Compound; Symmetry; System; expt.; Functional; Remark; Result
TaMoS4; -; 2D slab; -; optB86b-vdW; -; work function 6.10 eV
LiLaW2Se8; I-4; -; -; r²SCAN; -; theoretical smallest valence-to-conduction band gap at the same k-point 0.587 eV
MnWO5; P4/n; -; -; PBE+U; -; largest local spin magnetic moment μ_spin 3.160 μB
B2NSb; P-6m2; -; -; rev-vdW-DF2; -; average volume per atom 15.4 Å^3/atom
cubic perovskite SrSnO3; -; -; -; PW91; without LO-TO splitting; ω_max(Γ) 659 cm^-1
MoSn2S6; R-3; -1% uniaxial strain along [0001]; -; rev-vdW-DF2; -; "unit cell dimension a 6.406 Å; unit cell dimension c 16.34 Å; crystallographic density D_x 4.509 g/cm^3; mean NN distance 2.467 Å; shortest Sn nearest-neighbour distance 2.625 Å; d_max from Sn to its first coordination shell 2.625 Å"
rocksalt ScN; Fm-3m; -; band gap 0.9 eV; PBE0; -; theoretical band gap E_g 1.57 eV
KZnBi; P4/nmm; -; -; LDA; -; ΔE_f -0.24 eV per atom
Ti2VTa2C5; R-3m; -; -; PET-MAD-S 1.6 (machine-learned potential); -; ΔE_f -0.85 eV per atom
Heusler Rh2CuSn; Fm-3m; -; -; PBEsol; without LO-TO splitting; ω_max(Γ) 212 cm^-1
CaV2O5; Pmmn; -; -; r²SCAN; -; theoretical gap between occupied and unoccupied bands at the sampled k-points (may overestimate the band gap, reported as 0 below 0.1 eV) 1.10 eV
SnSeTe; -; 2D slab, in the unit cell of WSeTe; -; LDA; doubtful; density of states within about 0.2 eV of the Fermi energy 0.529 states/eV per atom
cubic ZnS; -; -; formation enthalpy -206 kJ/mol (zincblende, 298.15 K); PBEsol; -; ΔE_f -0.90 eV per atom
Mg4ZnCdO6; Pm; +0.5% equibiaxial strain in (001); -; PBEsol; doubtful; directionally averaged hole effective mass (harmonic mean) 1.574 m_e
half-Heusler NbCoSb; F-43m; +1.6% biaxial strain in the (001) plane; -; PET-OMAD-S (machine-learned potential); -; "E(ε) − E(0) 6.879 meV per atom; ⟨σ_∥⟩ (tension positive) 3.909 GPa"
AlB2-type HfB2; P6/mmm; external pressure of 16 GPa; -; PBE+SOC; -; density of states within about 0.2 eV of the Fermi energy 0.095 states/eV per atom
PbHfO3; P4mm; -; PbHfO3 (perovskite, Pbam): band gap 3.4 eV (optical measurement); HSE06; -; theoretical band gap E_g 3.24 eV
LiF; Fm-3m; +0.8% uniaxial strain along [001]; -; WC; -; average electron effective mass 0.88 m_e
La3Ru8B6; Fmmm; sheared by +1.8% between the [100] and [001] axes; unstrained La3Ru8B6 (Fmmm): band gap 0 eV (a metal, no gap); PBE; -; theoretical band gap E_g 0.00 eV
CdSnO2; I4mm; -; -; LDA; -; "G_H 22.87 GPa; Hill-averaged Young's modulus 63.27 GPa; elastic stiffness c11 106.5 GPa; elastic stiffness c12 102.4 GPa; elastic stiffness c13 54.17 GPa"
PdCrO2; C2/m; uniaxial [010] strain of +3%, laterally clamped; -; PBE; -; magnetic moment 0.00 μB per atom
CsFe2P6O18; Cm; -; -; PBE+U; -; largest local spin magnetic moment μ_spin 4.130 μB
Mn4B6O15; P1; -; -; PBE+U; -; theoretical gap between occupied and unoccupied bands at the sampled k-points (may overestimate the band gap, reported as 0 below 0.1 eV) 1.31 eV
K3BaSe2Br; P4/mmm; -; -; PBEsol; -; "unit cell dimension a 6.523 Å; unit cell dimension c 6.449 Å; crystallographic density D_x 2.980 g/cm^3; mean NN distance 3.230 Å"